{"formula": "ordered Sn0.5Ge0.5", "sg": "P63mc", "xc": "GFN1-xTB (tight binding)", "volume [Å³ per atom]": 28}
{"formula": "B2 CsCl", "case": "under 1 GPa", "xc": "MACE-MPA-0 (machine-learned potential)", "volume [Å³ per atom]": 35, "experiment": "CsCl (Pm-3m) at ambient pressure: volume = 34.84 Å³/atom (diffraction)"}
{"formula": "GaTaS2Se2", "sg": "Pm", "xc": "r2SCAN+D3(BJ)", "volume [Å³ per atom]": 23}
{"formula": "SrTi2SnO6", "sg": "P4/mmm", "xc": "MACE-MPA-0 (machine-learned potential)", "volume [Å³ per atom]": 12}
{"formula": "InGa2N2Bi", "sg": "P3m1", "xc": "LDA", "volume [Å³ per atom]": 18}
{"formula": "Cd3SeTe2", "sg": "Imm2", "case": "(010)-plane biaxial strain: -0.75%", "xc": "WC", "volume [Å³ per atom]": 32}
{"formula": "ScGaAl2P4", "sg": "P4/mmm", "case": "(001)-plane biaxial strain: +2%", "xc": "r²SCAN", "volume [Å³ per atom]": 17}
{"formula": "Sr2ZrSnO6", "sg": "Amm2", "xc": "PBEsol", "volume [Å³ per atom]": 14}
{"formula": "In3NP2", "sg": "P3m1", "xc": "optB88-vdW", "volume [Å³ per atom]": 23}
{"formula": "ScPb2TaO6", "sg": "Amm2", "case": "(001)-plane biaxial strain: -1%", "xc": "r²SCAN", "volume [Å³ per atom]": 14}
{"formula": "InGa2P3", "sg": "R3", "case": "at 3 GPa", "xc": "revPBE", "volume [Å³ per atom]": 23}
{"formula": "Ag2CuSn", "sg": "Pmm2", "case": "-1% uniaxial deformation along [010]", "xc": "SevenNet-l3i5 (machine-learned potential)", "volume [Å³ per atom]": 18}